Calculated properties

crystal  symmetry  expt.  theory  remark  atomic volume [Å^3/atom]
Cs₂PoI₆  Fm3̄m  volume = 45.52 Å³/atom (diffraction)  HSE06  -  49.1
Mn₃Al₃Si₂Ge  Fmm2  -  PBEsol  -  12.2
ZrRuIrRh  Pmmm  -  PBEsol  -  15.0
Ti₂WSi₂  P4/mbm  -  OFR2  -  14.5
disodium peroxide (NaO)  P6̄m2  NaO (P-62m): volume = 12.40 Å³/atom (diffraction)  optB88-vdW  -  12.7
Li3Au8  C2/m  -  r2SCAN  -  16.5
GaAlBAs₃  Imm2  -  PET-OMAD-S (machine-learned potential)  -  19.5
RuCo₄Ag₃  P1  -  PBEsol  -  13.2
Pd₄P  I4₁/a  -  r²SCAN+rVV10  -  14.6
CaAu₅Al  I4̄m2  -  PBEsol  -  18.5
Y8Zn2In  C2/m  -  PET-OMAD-S (machine-learned potential)  -  26.7
Ca₂AuN  Cmcm  volume = 19.89 Å³/atom (diffraction)  PBEsol  -  19.1
orthorhombic calcium ferrate(IV)  -  -  r²SCAN+rVV10  -  10.4
Zn₄SeS₂Te  I4̄  -  HSE06  -  22.8
SrInGaO₄  Imma  -  r²SCAN+D3(BJ)-ATM  -  13.7
ZrTiTaGe₂  Cmmm  -  r2SCAN  -  17.3
Pt₄TiPd₃Si₂Ge₂  I4mm  -  PBEsol  -  15.3
BaNiSiGe  Pm  -  r2SCAN  -  21.1
SnGe₂SiSe₄S₄  P2  -  PBEsol  -  25.8
Zn4Si3GeO12  Cm  -  r2SCAN  -  12.5
ZrMoSi  Pnma  -  PBEsol  -  16.5
Sc6Cu4AlIn  I4/mmm  -  r2SCAN  -  18.4
tolovkite (IrSbS)  P2₁3  IrSbS (Pca21): volume = 18.23 Å³/atom (diffraction)  PBEsol  -  18.2
MnPd₁₀  C2/m  -  PBEsol  -  14.5
Ti3Ir2NiGaSi2  Amm2  -  r2SCAN  -  14.0
Ag₅Cu₂  C2/m  -  PBEsol  -  15.3
V₂MnSn₂Si₄  C2  -  PET-OMat-S (machine-learned potential)  -  14.9
SrAgTaS4  P21/m  -  PBEsol  -  24.2
Sb4As2S3  C2/m  -  r2SCAN  doubtful: it relaxed to a cell whose proportions differ from the given one's by over 8%  27.1
yttrium orthotantalate (YTaO₄)  Pmn2₁  YTaO4 (P2/c): volume = 12.22 Å³/atom (diffraction)  SevenNet-l3i5 (machine-learned potential)  -  13.3
Os₄Ga  I4/m  -  optPBE-vdW  -  14.6
Mn₂VS₄  C2/m  -  PBEsol  -  14.2